First-principles data

Formula, Symmetry, Case, experiment, Method, Remark, Result
BiInTa2Se8, P2, at 0.5 GPa, -, MACE-MPA-0+D3(BJ) (machine-learned potential), -, volume 24.3 Å³/atom
AuAlSe₂, Pmn2₁, uniaxial strain ε = +2.4% along [100], -, r²SCAN+D3(BJ), "doubtful: the k-points may have missed a band edge, or a crossing of bands", mean electron effective mass 0.48 m_e
ordered Sn₀.₂₅Si₀.₂₅Ge₀.₅, P3m1, -, -, PET-OMat-S (machine-learned potential), -, formation energy 0.09 eV/atom
BiSbNb2Cl16, C2, -, -, PBE+D3(BJ), -, shortest distance from Sb to its first shell of neighbours 2.378 Å; longest distance from Sb to its first shell of neighbours 2.378 Å
L12 PdPt₃, -, -, -, DFT-r2SCAN, -, volume 15.2 Å³/atom
Au2PdIn, P4/mmm, -, -, DFT-PBEsol, -, lattice constant a 4.073 Å; lattice constant c 4.106 Å; density 15.00 g/cm³; mean distance to the nearest neighbour 2.880 Å; shortest distance from In to its first shell of neighbours 2.880 Å; longest distance from In to its first shell of neighbours 2.892 Å
ordered PbSe₀.₂₅S₀.₇₅, Pm-3m, +2.4% biaxial (001) strain at constant perpendicular cell length, -, DFT-PBE, -, lowest optical phonon at the zone centre (negative if imaginary) -70.51 cm⁻¹
SrCo₂Ti₂O₈, R-3, -, -, PBE+U, -, largest spin moment on one atom 0.000 μB
epsilon-LiV₂O₅, -, -, -, DFT-PBE, doubtful: it includes the strain energy of another functional's geometry, formation energy -2.33 eV/atom
Hf4ZrNbN6, P3m1, -3% biaxial strain in the (0001) plane, -, DFT-PBE, -, calculated band gap 0.00 eV
RuIr₃Ni₂Si₃, P3m1, -, -, DFT-r2SCAN, -, density 11.40 g/cm³; mean distance to the nearest neighbour 2.357 Å; lattice constant a 3.851 Å; lattice constant c 9.975 Å; mean distance from the Ru site to its 8 nearest neighbours 2.527 Å
γ-molybdenum monocarbide, -, -, -, DFT-r2SCAN, -, volume 10.3 Å³/atom
tin dioxide, C222₁, -, -, DFT (LDA), doubtful, hole mass (harmonic mean over directions) 6.359 m_e
Pb₂ZrSnO₆, P4/mmm, -, -, DFT-PBE, -, volume 14.5 Å³/atom
Sr3GaPO7, P63mc, -, -, DFT-PBE, -, formation energy -2.56 eV/atom
ordered Mg₀.₅Zn₂.₅Sb₂, P-42m, -, -, DFT (LDA), doubtful, density of states within about 0.2 eV of the Fermi level 0.219 states/eV per atom
MoReS₃Se, P-6m2, (0001) in-plane biaxial strain of +1%, -, PBE+D3(BJ), -, strain normal to the (0001) plane -0.779 %
LiTaF₃, R-3, -, -, DFT-PBE, -, volume 11.0 Å³/atom
SnTiC2, R-3m, -, -, DFT-PBE, -, density of states within about 0.2 eV of the Fermi level 0.232 states/eV per atom; mean Fermi velocity 5.133 10⁵ m/s
CsCaMnF₆, Imma, -, -, DFT-r2SCAN, -, net magnetic moment 0.00 μB/atom
copper antimony disulfide, Pnma, -, volume = 20.70 Å³/atom (diffraction), RPBE, -, volume 22.3 Å³/atom
IrPt₂NiSi₂, R-3m, -, -, DFT-r2SCAN, doubtful: it includes the strain energy of another functional's geometry, formation energy -0.12 eV/atom
Y₃TiO₆, P-62m, (0001) in-plane biaxial strain of +2%, -, DFT-PBEsol, -, "density of states within about 0.2 eV of the Fermi level 0.448 states/eV per atom; spin polarisation near the Fermi level 69.78 %; largest spin moment on one atom 0.493 μB; energy relative to the unstrained cell 5.577 meV/atom; mean in-plane stress, positive in tension 2.765 GPa"
Fe8Co7Ni, P4/mmm, -2% biaxial strain in the (001) plane, -, EAM (force field), -, "energy relative to the unstrained cell 3.219 meV/atom; mean in-plane stress, positive in tension -2.198 GPa"
Mn₄GaAlB₄, Cmmm, (010) in-plane biaxial strain of +1%, -, DFT-PBEsol, -, "density of states within about 0.2 eV of the Fermi level 0.592 states/eV per atom; spin polarisation near the Fermi level 36.69 %; largest spin moment on one atom 0.390 μB; energy relative to the unstrained cell 2.004 meV/atom; mean in-plane stress, positive in tension 3.993 GPa"
KYSn2O6, P4/mmm, -, -, DFT-PBE, -, calculated band gap 0.66 eV
KLiSe, P4/nmm, uniaxial strain ε = -0.8% along [100], -, DFT-PBEsol, without LO-TO splitting, highest zone-center phonon frequency 372 cm-1
SbSI, Pnma, -, volume = 29.73 Å³/atom (diffraction), PBE+D3(BJ), -, volume 28.8 Å³/atom
TiTa, Cmmm, uniaxial strain ε = -0.8% along [100], -, PET-OMAD-S (machine-learned potential), -, lowest optical phonon at the zone centre (negative if imaginary) 11.13 cm⁻¹
Mn₂InSb, P-6m2, -, -, SevenNet-l3i5 (machine-learned potential), -, volume 19.4 Å³/atom
ScOs₂, P6₃/mmc, "uniaxial [1-100] strain of +1.5%, laterally clamped", -, DFT-PBE, "doubtful: the k-mesh, or the interpolation on it, may be too coarse", "energy relative to the unstrained cell 3.870 meV/atom; uniaxial stress, positive in tension 4.642 GPa"
Ti₂Ta₂Ru₅Al, Amm2, -, -, DFT-PBEsol, -, volume 14.5 Å³/atom